Calculated properties

Calculations on Sr2AuSb (Amm2) with GAM (remark: doubtful: it relaxed to a cell whose proportions differ from the given one's by over 8%) yield a shear modulus (VRH average) of 12.38 GPa, a Hill-averaged Young's modulus of 32.32 GPa, a total-energy difference E − E_Fm-3m of 85.39 meV per atom, a ν_H of 0.305, a longitudinal wave velocity of the polycrystalline aggregate of 2.747 km/s and a shear sound speed (polycrystalline) of 1.455 km/s.
With DFT (LDA), we obtain for InAlAsBi (#115) (remark: doubtful: it includes the strain energy of another functional's geometry) an enthalpy of formation of -0.08 eV per atom.
With DFT-PBEsol, we obtain for TiMoGe2 (titanium molybdenum germanide) (#44) an enthalpy of formation of -0.24 eV per atom.
Calculations on Mn2As (manganese arsenide) (#129) with DFT-HSE06 (remark: doubtful) yield an enthalpy of formation of -0.30 eV per atom.
With DFT-HSE06, we obtain for ZrRuFePb intermetallic (#216) a cell volume per atom of 16.4 A^3/atom.
Calculations on Mg2AsH (R-3m) with DFT (LDA) yield a cell volume per atom of 15.0 A^3/atom.
With DFT-r2SCAN, we obtain for Tl3Sr2BaS3Cl3 (#8) (+1% (001) biaxial strain) an E_strain of 0.969 meV per atom and a mean in-plane stress σ_∥ (positive = tensile) of 0.478 GPa.
With PET-MAD-S 1.6 (machine-learned potential), we obtain for FrK3Br4 (francium potassium bromide) (#65) a cell volume per atom of 40.6 A^3/atom.
With DFT-r2SCAN, we obtain for NaAgS (sodium silver sulfide) (#129) an enthalpy of formation of -0.74 eV per atom.
Calculations on Nb2GaAl3 (R-3m) with PET-MAD-S 1.6 (machine-learned potential) yield a bulk modulus B_0 of 143 GPa.
With DFT-HSE06, we obtain for Zr2FeGe (zirconium iron germanide) (#11) (remark: doubtful: it relaxed to a cell whose proportions differ from the given one's by over 8%) a density of states N(E) averaged over approximately E_F ± 0.2 eV of 0.240 states/eV per atom.
Calculations on SrSnN2 (I-42d) with DFT-HSE06 yield a lowest zone-center optical phonon frequency (negative if imaginary) of 110.1 cm^-1.
With DFT (LDA), we obtain for In4AlP5 (Imm2) a theoretical minimum direct band gap of 0.754 eV. As measured, Al0.2In0.8P (P63mc) has a band gap of 1.8 eV (nanostructure, 300 K, broad cathodoluminescence peak assigned to the shell).
With DFT-r2SCAN, we obtain for BeZn3Te4 (beryllium zinc telluride) (#215) (biaxially strained by +1.5% in the (111) plane, cell otherwise fixed) an E_strain of 4.724 meV per atom and a mean in-plane stress σ_∥ (positive = tensile) of 1.800 GPa.
With BEEF-vdW, we obtain for Ca2Sn3Al intermetallic (#8) an enthalpy of formation of -0.36 eV per atom.
Calculations on GaAl5P6 (gallium aluminum phosphide) (#115) (under 1 GPa) with evGW@r2SCAN yield a theoretical minimum direct band gap of 2.484 eV.
With WC, we obtain for BaCaIn2N2 (barium calcium indium nitride) (#74) (lattice fixed to that of BaSrIn2N2) a density of states N(E) averaged over approximately E_F ± 0.4 eV of 0.210 states/eV per atom.
With GFN1-xTB (tight binding), we obtain for Ga5P4As (R3m) a cell volume per atom of 22.8 A^3/atom.
With DFT-r2SCAN, we obtain for Na2In3Br4Cl (C2/m) a direction-averaged optical dielectric constant of 4.522 and a directionally averaged long-wavelength refractive index of 2.127.
With DFT-PBEsol, we obtain for Ga5NAs4 (Imm2) a cell volume per atom of 19.9 A^3/atom.
With DFT-r2SCAN, we obtain for PdTe5 (palladium telluride) (#10) ([100], [010] shear strain component = +1.8%) a lowest zone-center optical phonon frequency (negative if imaginary) of 49.80 cm^-1.
Calculations on TiNiGe (Pnma) (+1.5% biaxial strain in the (001) plane, other dimensions held) with PET-OMat-S+D3(BJ) (machine-learned potential) yield a lowest zone-center optical phonon frequency (negative if imaginary) of 103.5 cm^-1.
With DFT (LDA), we obtain for Ta2Nb2Fe intermetallic (#139) a theoretical energy gap of 0.00 eV.
Calculations on YSbO3 (#160) with LAK yield a cell volume per atom of 18.1 A^3/atom.